According to DFT-r2SCAN, hollandite-type KV4O8 has a mass density of 4.28 g/cm3, an energy above the lowest-energy combination of other phases of 12 meV/atom, a cohesive energy Ec of 5.87 eV per atom and an electronic density of states at the Fermi level N(EF) of 0.36 per eV per atom.
At the DFT-r2SCAN level, Sn3 Ti5 (P63/mcm, #193) shows a mean atomic volume of 19 Å³ per atom. In experiments on it, the volume is 19.13 Å³/atom (diffraction).
According to DFT-r2SCAN, Cu3 Sb4 V2 (P63/mmc, #194) has a net magnetic moment μ of 0.0 μB/atom.
According to DFT-r2SCAN, NaSr4B3N6 (Im-3m) has a mean atomic volume of 15 Å³ per atom. In the lab, NaSr4B3N6 (Im-3m) shows a volume of 15.48 Å³/atom (diffraction).
At the DFT-r2SCAN level, Al1 H5 Rb2 (Pnma, #62) shows a net magnetic moment μ of 0.0 μB/atom.
According to r2SCAN+DMFT at 600 K with a fixed double counting, paramagnetic, Ga8 Ni3 Y3 (Immm, #71) (double counting: fixed, bands: r2scan, kelvin: 600) has a paramagnetic DMFT band gap of 0.0 eV, a DFT+DMFT mass enhancement factor of 1.10, a linear specific-heat coefficient γ (DMFT, per f.u.) of 14.6 mJ/(mol K²), a maximum persistent local magnetic moment along one axis in the paramagnetic state (DMFT) of 0.00 μB and a largest equal-time local moment ⟨m_z²⟩^(1/2) from dynamical mean-field theory (DMFT) of 0.99 μB.
According to r2SCAN+rVV10, TlSmS2 (R-3m) has a mean atomic volume of 27 Å³ per atom.
According to DFT-r2SCAN, Np1 S3 Y2 (P-3m1, #164) has a calculated electronic band gap of 0.0 eV.